First-principles data

| formula | space group | case | measured | theory | remark | result |
|---|---|---|---|---|---|---|
| In7Sn2 | P-31m, no. 162 | (11-20) biaxial strain, ε∥ = +1.6%, ε⊥ = 0 | - | OFR2 | - | E(ε) − E(0) 3.530 meV atom⁻¹; average of the two in-plane principal stresses (tension taken as positive) 1.403 GPa |
| LaCuS2 | P3m1, no. 156 | - | - | HSE06 hybrid DFT | - | calculated band gap 2.72 eV |
| SrZnAl2O5 | C2, no. 5 | - | - | MVS | - | orientationally averaged effective hole mass (harmonic average) 2.143 m0 |
| AlB2-type vanadium diboride | P6/mmm, no. 191 | - | - | r2SCAN meta-GGA | - | average DOS within approximately ±0.2 eV of the Fermi level 0.383 states/eV per atom; average Fermi velocity 5.099 10⁵ m/s |
| ZrNi6Al | P4/mmm, no. 123 | under 16 GPa | - | r2SCAN+SOC | - | cell volume per atom 11.1 Å³ per atom |
| HfPt2Au | I4/mmm | +1% biaxial strain in the (001) plane, other dimensions held | - | DFT (PBEsol) | - | minimum optical phonon frequency ω_min at the Γ point (imaginary modes negative) 107.9 1/cm |
| β-silver cadmium iodide | I-42m, no. 121 | +2.4% (100) biaxial strain | - | HSE06 hybrid DFT | without LO-TO splitting | highest phonon wavenumber at q = 0 (without LO–TO splitting) 137 1/cm |
| MgZrPdGa | F-43m, no. 216 | - | - | HSE06 hybrid DFT | doubtful: it includes the strain energy of another functional's geometry | ΔEf -0.65 eV per atom |
| In2GeO | I-42d, no. 122 | - | - | vdW-DF-cx | - | average DOS within approximately ±0.2 eV of the Fermi level 0.121 states/eV per atom |
| BaCoIn3 | Pm-3m | - | - | HSE06 hybrid DFT | - | ΔEf -0.16 eV per atom |
| BeSnPAs | I212121, no. 24 | - | - | r2SCAN meta-GGA | without LO-TO splitting | highest phonon wavenumber at q = 0 (without LO–TO splitting) 542 1/cm |
| chalcopyrite MgSiN2 | I-42d | +3% biaxial strain in the (001) plane, other dimensions held | MgSiN2 (Pna21): smallest direct gap = 6.35 eV (film, optical transmittance) | DFT (PBEsol) | - | calculated direct band gap 3.561 eV |
| Sr2CaO3 | P-3m1, no. 164 | -1% (0001) biaxial strain | - | rSCAN | - | E(ε) − E(0) 2.147 meV atom⁻¹; average of the two in-plane principal stresses (tension taken as positive) -2.055 GPa |
| ZrTiTe4 | P2/m, no. 10 | -1.2% (100) biaxial strain | - | r2SCAN+D3(BJ) | - | maximum distance from Te to its first-shell neighbors 2.871 angstrom; out-of-plane strain normal to (100) 0.727 % |
| S (sulfur) | P3221, no. 154 | [0001] axis strained uniaxially by +1.5% | unstrained S (amorphous): refractive index = 1.998 (at 589 nm, 298 K) | HSE06+BSE | - | Eb (lowest direct exciton) 0.791 eV; first bright exciton energy EX 2.898 eV; BSE refractive index at 589 nm 2.661 |
| LaZnAl | P4/nmm, no. 129 | - | - | r2SCAN meta-GGA | - | phonon resistivity ρph perpendicular to c at T = 300 K 35.95 uOhm cm; ρc (phonon-limited, 300 K) 130.3 uOhm cm; electron-phonon coupling constant λ 0.363; electron mean free path λ (300 K) 6.176 nm |
| HfNb3AuIn | P1, no. 1 | - | - | r2SCAN meta-GGA | - | minimum optical phonon frequency ω_min at the Γ point (imaginary modes negative) 61.56 1/cm |
| HfZrS3Se | Pm, no. 6 | ε = +2% along [001], all other strain components zero | - | HSE06+D3 | without LO-TO splitting | highest phonon wavenumber at q = 0 (without LO–TO splitting) 320 1/cm |
| CdHgS2 | R3m, no. 160 | - | - | HSE06 hybrid DFT | - | calculated direct band gap 1.044 eV |
| WC (tungsten carbide) | Cmcm, no. 63 | - | WC (hexagonal, P-6m2): formation enthalpy = -9.1 kcal/mol, or -0.197 eV/atom | mBEEF | - | ΔEf 0.46 eV per atom |
| TiNb2Al9 | P-3m1 | - | - | PET-OMAD-S (machine-learned potential) | - | vt (polycrystal) 3.523 km/s; θD from the mean sound velocity 469.4 K |
| GeSi3 | P3m1, no. 156 | -1.2% (0001) biaxial strain | - | LAK | - | cell volume per atom 20.8 Å³ per atom |
| Sn4S5 | I4/m, no. 87 | +1.2% (110) biaxial strain | - | DFT (PBEsol) | - | cell volume per atom 24.2 Å³ per atom |
| MnIn | P4/mmm, no. 123 | - | - | DFT (PBEsol) | - | net spin moment 1.39 μ_B/atom |